crystal & symmetry & case & functional & remark & result & expt. \\
\hline
ε-SnAg3 & - & (001)-plane biaxial strain: +2.4%, cell clamped out of plane & GGA-PBEsol & doubtful & energy relative to the unstrained cell 13.21 meV/atom & - \\
Pt4Pd3NiSi8 & Pm & +2% biaxial strain in the (001) plane & GGA-PBEsol & doubtful & energy relative to the unstrained cell 10.27 meV/atom & - \\
monoclinic Sn3AgAu & C2 & +4.5% strain along [100], no Poisson relaxation & r²SCAN & doubtful & energy relative to the unstrained cell 11.24 meV/atom & - \\
trigonal Ge5Si3 & P3m1 & P = 2 GPa & GGA-PBE & - & lattice constant a 3.951 Å; lattice constant c 12.98 Å; density 4.235 g/cm³; mean distance to the nearest neighbour 2.410 Å; shortest distance from Si to its first shell of neighbours 2.375 Å; longest distance from Si to its first shell of neighbours 2.418 Å & - \\
cubic ZrBaO3 & Pm-3m & (001) plane strained biaxially by +4.5% & rigid-ion Morse (force field) & - & volume 15.9 Å³/atom & unstrained ZrBaO3 (Pm-3m): volume 14.73 Å³/atom (diffraction) \\
fluorite TiO2 & Fm-3m & - & PW91 & - & volume 9.4 Å³/atom & TiO2 (P42/mnm): volume 10.41 Å³/atom (diffraction) \\
CdSn3O4 & Pm-3m & - & GGA-PBEsol & - & theoretical band gap 0.00 eV & - \\
rhombohedral Sb2SeTe2 & R3m & - & PET-OMat-S+D3(BJ) (machine-learned potential) & - & volume 29.8 Å³/atom & Sb2SeTe2 (R-3m): volume 30.32 Å³/atom (302 K, diffraction) \\
15R-SiC & R3m & (0001) plane strained biaxially by -1.5% & PET-OMat-S (machine-learned potential) & - & volume 10.2 Å³/atom & unstrained SiC (P3m1): volume 10.34 Å³/atom (diffraction) \\
L12 Fe3Pt & Pm-3m & - & r²SCAN & - & net magnetic moment 2.34 μB/atom & saturation moment per atom 2.2 μB (Cu3Au (L1_2) type, ordered, extrapolated to 0 K, magnetization) \\
dhcp Pd & - & - & WC & - & elastic constant C13 156.3 GPa; elastic constant C33 305.3 GPa; elastic constant C44 40.69 GPa; Poisson's ratio (Hill average) 0.402; longitudinal speed of sound in a polycrystal 4.716 km/s; transverse speed of sound in a polycrystal 1.908 km/s & Pd (Fm-3m): Poisson's ratio 0.39 (296 K, annealed); Pd (cubic, Fm-3m): transverse speed of sound 2.005 km/s (0 K); Pd (fcc, Fm-3m): longitudinal speed of sound 4540 m/s (293 K) \\
trigonal AlGaN2 & P3m1 & (0001) plane strained biaxially by +2% & GGA-PBEsol & - & strain normal to the (0001) plane -1.037 % & - \\
orthorhombic TiZrPb2O6 & Amm2 & +2% uniaxial deformation along [010] & PET-OMat-S (machine-learned potential) & - & volume 14.3 Å³/atom & - \\
orthorhombic TiBaO3 & Amm2 & - & GW (G0W0@PBE) & - & theoretical band gap 4.01 eV & TiBaO3 (tetragonal, P4mm): band gap 3.3 eV \\
rhombohedral Zr2BiNaO6 & R3 & P = 4 GPa & HSEsol & - & theoretical smallest direct gap 4.136 eV & - \\
orthorhombic AlGaBN3 & C2221 & - & WC & doubtful & hole mass (harmonic mean over directions) 0.968 m_e & - \\
rhombohedral Sn2ZnMgO6 & R3 & - & r²SCAN & - & theoretical smallest direct gap 2.838 eV & - \\
BiAsSe2Te & - & sheet, +1% biaxial strain in its plane & GGA-PBE & - & mean electron effective mass 0.09 m_e & - \\
monoclinic Ti4N4SO & Cm & sheared by +3.38% between the [001] and [010] axes & GGA-PBEsol & - & mean distance to the nearest neighbour 1.906 Å; shortest distance from Ti to its first shell of neighbours 1.814 Å; longest distance from Ti to its first shell of neighbours 1.918 Å & - \\
rhombohedral Ti3Zr2Ba2O12 & R-3 & - & SevenNet-l3i5+D3(BJ) (machine-learned potential) & - & volume 12.8 Å³/atom & - \\
trigonal ZrHfN2 & P3m1 & - & PET-MAD-S 1.6 (machine-learned potential) & - & bulk modulus 225 GPa & - \\
trigonal Zr2NbO6 & P-3m1 & - & GGA-PBEsol & - & volume 10.6 Å³/atom & - \\
tetragonal SnZrPb2O6 & P4/mmm & - & GGA-PBE & - & formation energy -1.90 eV/atom & - \\
rhombohedral TaCo3Li2O8 & R-3m & - & PET-MAD-S 1.6 (machine-learned potential) & - & volume 9.6 Å³/atom & - \\